As measured, unstrained Cu3SbSe4 (I-42m) has a volume of 22.59 Å³/atom (diffraction).
Q: What does DFT (PBE) give for Cu3SbSe4 (I-42m, No. 121) (+3% (001) biaxial strain)?
A: The average volume per atom is 24.7 Å3/atom.

Task: estimate the r2SCAN meta-GGA result for HfNbN2 (hafnium niobium nitride) (C2, No. 5).
Answer: average volume per atom 11.2 Å3/atom

Task: estimate the DFT (PBE) result for the Fe-Co-Pd compound Fe2CoPd (P4/mmm, No. 123) (-2.4% (001) biaxial strain).
Answer: average volume per atom 12.5 Å3/atom

Task: estimate the GFN1-xTB (tight binding) result for GaAl5P5N (Cm).
Answer: average volume per atom 20.0 Å3/atom

Q: What does MACE-MPA-0 (machine-learned potential) give for RuPdNi2Ge4 (ruthenium palladium nickel germanide) (Pm, No. 6) (+0.75% (100) biaxial strain)?
A: The average volume per atom is 15.0 Å3/atom.

Q: What does PET-OMat-S (machine-learned potential) give for RuCoPtSi6 (ruthenium cobalt platinum silicide) (I4mm, No. 107)?
A: The average volume per atom is 14.8 Å3/atom.

Task: estimate the DFT (PBEsol) result for the Fe-Co-Ni compound FeCo4Ni3 (P3m1, No. 156).
Answer: average volume per atom 10.4 Å3/atom

Q: What does SevenNet-l3i5 (machine-learned potential) give for ordered GaP0.5Sb0.5 (P-4m2, No. 115)?
A: The average volume per atom is 24.9 Å3/atom.

Q: What does GFN1-xTB (tight binding) give for Ga6P5As (Pmm2, No. 25) (-0.8% (100) biaxial strain)?
A: The average volume per atom is 22.5 Å3/atom.

Q: What does DFT (PBE) give for the Mn-Co-Ni compound Mn3Co2Ni (P4/mmm, No. 123) (+1.6% (001) biaxial strain)?
A: The average volume per atom is 12.1 Å3/atom.

Task: estimate the DFT (PBEsol) result for ordered SrZr0.5Ti0.5O3 (P4/mmm, No. 123) (P = 4 GPa).
Answer: average volume per atom 12.7 Å3/atom

Q: What does MACE-MPA-0 (machine-learned potential) give for MgIn2SiO6 (I4/m, No. 87)?
A: The average volume per atom is 10.5 Å3/atom.